[GGA-PBEsol] La2Ni2O5 in C2/c, at 2 GPa: density of states within about 0.4 eV of the Fermi level = 0.262 states/eV per atom, spin polarisation near the Fermi level = -34.71 %, largest spin moment on one atom = 0.916 μB
[r²SCAN] RuRe3 in #11: density of states within about 0.2 eV of the Fermi level = 0.821 states/eV per atom
[MACE-MPA-0 (machine-learned potential)] Sc3C2Ge in P63/mmc, -1.5% biaxial strain in the (11-20) plane: energy relative to the unstrained cell = 4.966 meV/atom, mean in-plane stress, positive in tension = -3.500 GPa
[SevenNet-l3i5 (machine-learned potential)] BaSi4O9 in #188: formation energy = -2.84 eV/atom
[HISS] Sc2LiGa2 in #127: bulk modulus = 67 GPa
[r²SCAN] Sr3RuFe2S9 in #164: computed band gap = 0.00 eV
[PBEsol+D3(BJ)] Si3CSe8 in C2: electron effective mass = 0.88 m_e
[optB86b-vdW] La3Se4 in #166 (remark: doubtful: it includes the strain energy of another functional's geometry): formation energy = -1.93 eV/atom [experimental value: La3Se4 (I-43d): formation enthalpy = -1340 kJ/mol, or -1.984 eV/atom (298 K)]
[GGA-PBEsol] TaTiRu2 in #51, (010) in-plane biaxial strain of +1.5%: volume = 15.3 Å³/atom
[LDA] Ag7Cu in C2/m (remark: doubtful: it includes the strain energy of another functional's geometry): formation energy = 0.07 eV/atom
[LDA] SrLi6F8 in #148: computed smallest direct gap = 7.290 eV
[HSE] BaSCl in C2/m: density = 3.709 g/cm³, mean distance to the nearest neighbour = 2.733 Å, lattice constant a = 6.977 Å, lattice constant b = 6.673 Å, lattice constant c = 7.977 Å, β of the conventional cell = 98.97 °